Compound, Symmetry, Functional, V/N [Å3/atom], lab value
Ba2Ir3PdSn4, P-4m2, DFT (r2SCAN), 23.6, -
Mn₃Cr(PO₄)₆, No. 146, r2SCAN+U, 11.9, -
RbNaNpF₆, No. 163, DFT (r2SCAN), 20.4, -
LaUTiO₆, No. 163, r2SCAN+U, 14.7, -
La5Co2Zn2, Cmce, DFT (r2SCAN), 26.0, -
NbRuRhPd, Pmmm, DFT (r2SCAN), 14.7, -
WMo₂, No. 139, DFT (r2SCAN), 15.7, -
Ba2AlUO6, Fm-3m, r2SCAN+U, 14.0, -
Ca₂Ga₃, No. 43, DFT (r2SCAN), 22.8, -
FeI3Cl4, Imm2, r2SCAN+U+rVV10, 36.3, -
Ba₂Cu₂Te₂S, No. 12, r2SCAN+rVV10, 27.2, -
Mg₂TiPt₉, No. 123, DFT (r2SCAN), 15.1, -
NaCaAlSi₂O₇, No. 4, DFT (r2SCAN), 12.2, -
Zn₂FeTaO₆, No. 11, r2SCAN+U, 10.4, -
BaTiNb₂O₈, No. 12, DFT (r2SCAN), 16.6, -
Ag2PHSe4, P1, DFT (r2SCAN), 22.8, -
La₂Fe₃Co, No. 166, DFT (r2SCAN), 17.7, -
ordered ZrZnIn₀.₅Al₀.₅, No. 187, DFT (r2SCAN), 18.5, -
C4H10N12O2, Cc, r2SCAN+rVV10, 9.0, "volume = 9.52 Å³/atom (296 K, diffraction)"
SrIrSiN, P4/nmm, DFT (r2SCAN), 16.9, -
K₂CaPbCl₆, No. 14, r2SCAN+rVV10, 29.2, -
Ta₃V₂Ru, No. 123, DFT (r2SCAN), 15.6, -
GeTa₃(PO₄)₆, No. 146, DFT (r2SCAN), 13.7, -
BaSrY4O8, Pmc21, DFT (r2SCAN), 15.1, -
Y3Sc7Ir4, C2/m, DFT (r2SCAN), 22.2, -
ScIr₆Si₄, No. 187, DFT (r2SCAN), 14.4, -
La₃Cu₂S₆, No. 139, DFT (r2SCAN), 21.7, -
Cu₇Si, No. 225, DFT (r2SCAN), 11.5, -
Na₃SiH₇, No. 12, DFT (r2SCAN), 10.9, -
Cr2(PO4)3, R-3c, r2SCAN+U, 12.5, -
Co₃Ni₂Pt₄, No. 12, DFT (r2SCAN), 13.0, -
Ti₅FeCo₆, No. 71, DFT (r2SCAN), 13.0, -